IrSb3 (Im-3, No. 204) was studied in PBE, where its lattice parameter a equals 9.396 angstrom. Measurements on it find a = 9.253 Å (skutterudite, 298 K). orthorhombic SiP was studied in optB88-vdW, where its lattice parameter a equals 3.544 angstrom, its b lattice parameter equals 20.698 angstrom and its cell parameter along the c axis equals 13.741 angstrom. In the lab, it shows a = 3.526, b = 20.563, c = 13.666 Å (293 K, diffraction, on the paper's own axes).